{"compound": "CsAgH3", "space_group": "I4/mmm, tetragonal", "method": "DFT-HSE06", "electron effective mass [m0]": 1.25}
{"compound": "VNb2Rh3", "space_group": "P4/mmm, tetragonal", "method": "DFT-PBEsol", "V/N [A^3/atom]": 14.6}
{"compound": "YZrSn4", "space_group": "F-43m, cubic", "method": "DFT-r2SCAN", "remark": "without LO-TO splitting", "highest Γ-point phonon frequency [1/cm]": 204}
{"compound": "hexagonal ZnTe", "space_group": "P63mc, hexagonal", "system": "under uniaxial strain of +4.5% in the [0001] direction", "method": "DFT-HSE06", "calculated bandgap [eV]": 1.91, "experimental value": "ZnTe (P63mc): band gap = 2.3 eV (nanostructure, micro-photoluminescence of single nanowires at room temperature)"}
{"compound": "Y2Ag2Te3Se", "space_group": "Cm, monoclinic", "method": "WC", "electron effective mass [m0]": 0.60}
{"compound": "WNi6In", "space_group": "P4/mmm", "method": "SCAN", "N(E) within ~0.2 eV of EF [states/eV per atom]": 0.811}
{"compound": "SiS2", "space_group": "Pna21, orthorhombic", "system": "(001)-plane biaxial strain: -0.75%", "method": "DFT-HSE06", "remark": "without LO-TO splitting", "highest Γ-point phonon frequency [1/cm]": 584, "experimental value": "unstrained SiS2 (bulk chain structure of edge-sharing tetrahedra, Ibam): highest zone-centre phonon = 630 cm⁻¹ (Raman)"}
{"compound": "NiGaO3", "space_group": "P63/mmc, hexagonal", "system": "(11-20)-plane biaxial strain: -0.5%", "method": "DFT-PBEsol", "total magnetic moment per atom [μB/atom]": 0.20}
{"compound": "MgAg2TiSe4", "space_group": "I-4, tetragonal", "method": "DFT-PBEsol", "remark": "doubtful", "electron effective mass [m0]": 0.97}
{"compound": "Mg2Be3S2Se3", "space_group": "R3m, rhombohedral", "method": "rVV10", "hole effective mass (harmonic mean over directions) [m0]": 0.634}
{"compound": "LiO", "space_group": "C2/m, monoclinic", "system": "external pressure of 1.5 GPa", "method": "PET-MAD-S 1.6 (machine-learned potential)", "V/N [A^3/atom]": 8.6, "experimental value": "LiO (P63/mmc) at ambient pressure: volume = 8.47 Å³/atom (diffraction)"}
{"compound": "zinc-blende AlAs", "space_group": "F-43m", "system": "-1.5% uniaxial strain along [110]", "method": "optB88-vdW", "V/N [A^3/atom]": 23.3, "experimental value": "unstrained AlAs (F-43m): volume = 22.67 Å³/atom (diffraction)"}